Computed values

At the GGA-PBEsol level, BeZnSeTe [P3m1] shows a volume of 22.4 Å^3/atom.
At the rVV10 level, NiCu2Al [F-43m] (at 3 GPa) shows an average DOS within approximately ±0.2 eV of the Fermi level of 0.410 states/eV per atom and a ⟨v_F⟩ of 7.986 10⁵ m/s.
At the GGA-PBEsol level, AuIn2Sn2Sb [R3m] shows an enthalpy of formation of -0.05 eV per atom.
According to GGA-PBE, FeSi-type CoGe has a volume of 12.4 Å^3/atom.
According to GGA-PBEsol, Sn3CGe2 [Cm] has an enthalpy of formation of 0.44 eV per atom.
According to GGA-PBEsol, TeSe5 [C2] (+1.5% biaxial (010) strain at constant perpendicular cell length) has a mean nearest-neighbor separation of 2.487 angstrom, a shortest Se–neighbor distance in the first coordination shell of 2.438 angstrom and a distance from selenium to the furthest atom in its first coordination sphere of 2.666 angstrom.
According to GGA-PBE, MnCo2Pd [P4mm] (+3% strain along [110], no Poisson relaxation) has an average DOS within approximately ±0.2 eV of the Fermi level of 0.735 states/eV per atom, a ⟨v_F⟩ of 2.960 10⁵ m/s, a spin polarisation of the electronic states near the Fermi level of -52.76 % and a maximum site-projected spin moment of 3.491 μB.
At the GGA-PBE level, an atomically thin sheet of MnTiCl6 (both in-plane lattice constants changed by -2.4%) shows a maximum site-projected spin moment of 4.302 μB.
According to r²SCAN, SrCaAsI [Pmm2] (biaxial ε_∥ = +0.5%, (001) plane) has a harmonic mean of the directional hole effective masses of 0.898 m_0.
At the r²SCAN level, Ba2HfO4 [I4/mmm] shows a theoretical lowest direct bandgap of 4.012 eV.
At the GGA-PBE level, BiAsO4 [I41/a] (-2% biaxial strain in the (001) plane) shows a theoretical lowest direct bandgap of 3.009 eV.
According to r²SCAN, Mg2NiCd2Zn [F222] has a volume of 17.8 Å^3/atom.
At the rigid-ion Morse (force field) level, Ca2SnO4 [Pbam] ([001] axis strained uniaxially by -0.5%) (remark: without LO-TO splitting) shows a highest phonon wavenumber at q = 0 (without LO–TO splitting) of 725 cm-1.
According to r²SCAN, MgO [Fm-3m] has a volume of 9.3 Å^3/atom. In the lab, it shows a volume of 9.31 Å³/atom (296 K, diffraction).
According to GGA-PBE, an atomically thin sheet of Hg2In2O5 has a conduction band minimum below the vacuum level of 7.34 eV.
According to RPBE, CsRbSnClI5 [Imm2] (remark: doubtful: it includes the strain energy of another functional's geometry) has an enthalpy of formation of -0.99 eV per atom.
According to HSE06@PBE, wurtzite GaP [P6_3mc] has a theoretical E_gap of 2.03 eV. In experiments on GaP (P63mc), the band gap is 2.19 eV (nanostructure, film, 10 K, photoluminescence excitation).
According to PET-MAD-S 1.6+D3(BJ) (machine-learned potential), Ca2H2ClBr [P4mm] (biaxial ε_∥ = -2%, (001) plane) has an E_strain of 3.093 meV per atom and an average in-plane stress (tensile positive) of -1.463 GPa.
At the LDA level, zinc-blende CdTe [F-43m] shows an isotropic Poisson ratio (VRH) of 0.351, a polycrystalline P-wave velocity of 3.317 km s⁻¹, a v_t (polycrystal) of 1.591 km s⁻¹ and a Debye temperature from elastic wave velocities of 166.2 K. In experiments on it, the Poisson's ratio is 0.41 (zincblende), the longitudinal speed of sound is 3.35 km/s (zincblende), the transverse speed of sound is 1.7 km/s (zincblende, 300 K) and the Debye temperature is 162.7 K (single crystal, from elastic constants).
At the GGA-PBEsol level, Fe3Co2Cu7 [P-4m2] (under 16 GPa pressure) shows a lattice parameter along the a axis of 3.507 angstrom, a cell parameter along the c axis of 10.26 angstrom, a density of 9.609 g/cm³, a mean nearest-neighbor separation of 2.425 angstrom, a shortest Co–neighbor distance in the first coordination shell of 2.401 angstrom and a distance from cobalt to the furthest atom in its first coordination sphere of 2.480 angstrom.
At the GFN1-xTB (tight binding) level, ordered Zr0.25Ti0.75O2 [C2/m] shows a volume of 9.8 Å^3/atom.
At the BLYP level, an atomically thin sheet of Sb2S3 (uniaxially strained by +1.6% along a shortest lattice vector, transverse dimensions unchanged) shows a conduction band minimum below the vacuum level of 5.04 eV.
At the GGA-PBE level, Ta2TiN3 [P-6m2] (at 4 GPa) shows an average DOS within approximately ±0.2 eV of the Fermi level of 0.460 states/eV per atom.
According to GGA-PBEsol, Ni4N [P-43m] (biaxial ε_∥ = -1%, (001) plane) has a density of 8.022 g/cm³, a mean nearest-neighbor separation of 1.733 angstrom, a shortest Ni–neighbor distance in the first coordination shell of 1.733 angstrom, a distance from nickel to the furthest atom in its first coordination sphere of 1.733 angstrom and an out-of-plane strain ε_⊥ for the (001) orientation of 1.923 %.